* Ga3PSb2 (I-4m2), at 1.5 GPa: r²SCAN change in volume -2.276 %
* Al2 Ga1 La3 Y3 Zn3 (Imm2): GGA-PBEsol bulk modulus 60 GPa
* Bi1 Lu1 O3 (R-3), under an applied pressure of 8 GPa: r²SCAN volume 14 Å³ per atom
* 2-MnP₄: HSE volume 14 Å³ per atom [experimental value: volume 14.61 Å³/atom (diffraction)]
* Ag1 Au1 Sc1 (I4mm), [110] axis strained uniaxially by +2%: WC density of states within about 0.2 eV of the Fermi level 0.386 states/eV per atom, mean Fermi velocity 5.351 10⁵ m/s
* Hg4TeS3 (P-43m): Stillinger-Weber (force field) transverse speed of sound in a polycrystal 1.623 km/s, elastic Debye temperature 180.9 K
* Ge2 Hg1 O6 Zn1 (R3): mBJ theoretical band gap 2.3 eV
* Au3 Nb1 W2 (P4/mmm): GGA-PBEsol density of states within about 0.2 eV of the Fermi level 0.805 states/eV per atom, shear modulus (Hill average) 85.37 GPa, Young's modulus (Hill average) 229.2 GPa, elastic constant C11 388.5 GPa, elastic constant C12 146.5 GPa, elastic constant C13 196.5 GPa